First-principles data

At the PBE level, PdRuGe (F-43m) shows an average volume per atom of 16.5 A^3/atom.
As measured, Ca2PI (R-3m) has a volume of 29.75 Å³/atom (diffraction). At the PET-OMat-S (machine-learned potential) level, Ca2PI (R-3m) shows an average volume per atom of 30.0 A^3/atom.
Measurements on NaNCO (R3m) find a volume of 13.93 Å³/atom (diffraction). According to PBEsol, NaNCO (R3m) has an average volume per atom of 14.3 A^3/atom.
As measured, Li2Se (Fm-3m) has a volume of 18.05 Å³/atom (diffraction). At the PBE level, antifluorite dilithium selenide shows an average volume per atom of 18.1 A^3/atom.
At the PW91 level, magnesium germanium nitride (MgGeN2) (R-3m) shows an average volume per atom of 9.7 A^3/atom.
Measurements on TiSi2 (Fddd) find a volume of 14.14 Å³/atom (diffraction). According to PBE, C54 titanium disilicide (Fddd) has an average volume per atom of 14.2 A^3/atom.
When NbC (Fm-3m) at ambient pressure is measured, the volume is 11.16 Å³/atom (diffraction). At the PET-OMAD-S (machine-learned potential) level, cubic niobium(IV) carbide (P = 4 GPa) shows an average volume per atom of 10.9 A^3/atom.
At the LDA level, Ti3CdC (Pm-3m) shows an average volume per atom of 14.3 A^3/atom.
As measured, CaWO4 (I41/a) has a volume of 13.03 Å³/atom (diffraction). According to PBE, calcium wolframate (CaWO4) (I41/a) has an average volume per atom of 13.5 A^3/atom.
In experiments on ZrAu2In (Fm-3m), the volume is 19.05 Å³/atom (diffraction). According to PBEsol, Heusler ZrAu2In has an average volume per atom of 18.9 A^3/atom.
According to r²SCAN, VFeSb (F-43m) (P = 2 GPa) has an average volume per atom of 15.7 A^3/atom.
According to PET-OMAD-S (machine-learned potential), BaGaGeH (P3m1) has an average volume per atom of 20.6 A^3/atom.